DFT results

HSE06 gives zero-dimensional perovskite Cs4PbBr6 in R-3c a formation energy from the elements of -1.72 eV/atom.
r²SCAN gives MgO in Fm-3m a bulk elastic modulus of 167 GPa. When it is measured, the bulk modulus is 160.3 GPa (ground-state structure, not zinc-blende).
HSE06+D3 gives hexagonal CrH in P63/mmc an isotropic modulus of rigidity of 84.5 GPa, an isotropic modulus of elasticity E of 193 GPa, a ν (polycrystalline) of 0.145, a single-crystal elastic constant C11 of 213 GPa, a single-crystal elastic constant C12 of 29.2 GPa and a single-crystal elastic constant C13 of 37.9 GPa.
rev-vdW-DF2 gives kamiokite (Fe₂Mo₃O₈) a formation energy from the elements of -1.79 eV/atom.
SCAN predicts that CuMnO₂ in C2/m has a bulk elastic modulus of 132 GPa. In the lab, CuMnO2 (C2/m) shows a bulk modulus of 116 GPa (monoclinic distorted delafossite, powder, synchrotron XRD in diamond anvil cell).
HSE06, corrected for spin-orbit coupling predicts that baddeleyite-type hafnium oxide has a formation energy from the elements of -3.63 eV/atom. In experiments on it, the formation enthalpy is -1145 kJ/mol (298 K, Barin thermochemical tables).
HSE06 gives nickel niobate in Pbcn an atomic volume of 11.2 Å³/atom. Measurements on NiNb2O6 (Pbcn) find a volume of 11.09 Å³/atom (diffraction).
PBEsol gives AlB2-type chromium diboride in P6/mmm (remark: in its own antiferromagnetic order) a net magnetization of 0.00 μB/atom.
r2SCANh gives H-phase Ti₂AlC a bulk elastic modulus of 152 GPa. In the lab, it shows a bulk modulus of 144 GPa (polycrystal, ultrasonic speeds of sound).
PBE0 predicts that alpha-lithium nitride (on the r2SCAN structure) has a calculated smallest direct gap of 2.88 eV.
BEEF-vdW predicts that cesium dihydrogen phosphate in P2₁/m has a bulk elastic modulus of 20 GPa.
r2SCAN0 gives BaTi4O9 in Pmmn an ε(0) of 38.0. In the lab, it shows a static permittivity of 37 (at 10 GHz).
B3LYP gives fluorite europium(II) fluoride a high-frequency dielectric constant of 2.40. In experiments on it, the electronic permittivity is 2.42 (fluorite, 80 K).
PBEsol gives o-terbium manganite (remark: the highest of several in any direction) an ωLO(Γ) of 675 1/cm.
rVV10 predicts that cubic cesium silver antimony chloride has a lattice parameter a of 10.724 Å. When it is measured, a = 10.713 Å (powder X-ray diffraction).
PBE+D3 predicts that rock-salt vanadium monoxide in Fm3̄m has a local spin moment on V of 1.11 μ_B.
G0W0 from r2SCAN predicts that Ba₄Ge₃S₉Cl₂ in P6₃ (on the r2SCAN+rVV10 structure) has a calculated E_gap of 4.48 eV. In the lab, it shows a band gap of 2.91 eV (hexagonal).
rev-vdW-DF2 predicts that erbium monosilicide in Cmcm has a formation energy from the elements of -0.84 eV/atom.
AM05 predicts that beta-Ti3Au in Pm-3n has a formation energy from the elements of -0.39 eV/atom.
HSE06 gives cubic strontium fluoride a calculated E_gap of 8.94 eV.
vdW-DF-cx gives NaCl-type rubidium iodide a lattice parameter a of 7.340 Å. Experiment gives RbI (Fm-3m) a = 7.33 Å (rock salt, 298 K).
PBE0 gives Zn3As2 in P42/nmc a calculated E_gap of 1.17 eV. In experiments on Zn3As2 (α), the band gap is 0.93 eV (298 K).
vdW-DF2 predicts that huntite-type gadolinium iron borate has a calculated smallest direct gap of 0.94 eV.
SCAN gives cotunnite-type PbBr2 in Pnma a calculated smallest direct gap of 3.53 eV. Experimentally, it has a band gap of 4.23 eV (from exciton spectrum).
PBE+D3 gives tetragonal silver gallium sulfide (remark: without LO-TO splitting) a highest-frequency Γ mode without LO–TO splitting of 356 1/cm. Experimentally, it has a highest zone-centre phonon of 368 cm⁻¹ (a transverse E mode).
rVV10 predicts that α-MnS in Fm-3m (remark: in its own antiferromagnetic order) has a net magnetization of 0.00 μB/atom.
G0W0 from r2SCAN gives defect chalcopyrite zinc gallium selenide (on the r2SCAN structure) a calculated smallest direct gap of 2.90 eV. Measurements on it find a band gap of 2.2 eV (defect chalcopyrite, 298 K, approximate).
r2SCAN+rVV10 gives EuCd₂P₂ in P3̄m1 a net magnetization of 1.40 μB/atom. In experiments on it, the saturation moment per atom is 1.38 μB (trigonal CaAl2Si2-type, 1.8 K, magnetometry).
r2SCANh gives cubic barium fluoride in Fm3̄m a high-frequency dielectric constant of 2.22. In experiments on it, the electronic permittivity is 2.12 (295 K, infrared reflectivity).
rVV10 gives siderite (FeCO3) in R-3c (remark: in its own antiferromagnetic order) a net magnetization of 0.00 μB/atom.
HSE06 predicts that β-potassium hexafluoroaluminate in I4/m has a lattice parameter a of 13.400 Å and a unit cell dimension c of 8.635 Å.
r2SCAN+rVV10 gives NiO in Fm-3m (remark: with HSE06's ε∞) a maximum phonon frequency at Γ with the non-analytical term correction of 605 1/cm and an ωLO(Γ) of 605 1/cm. In the lab, it shows a zone-centre LO phonon of 580 cm⁻¹ (298 K, green NiO, infrared).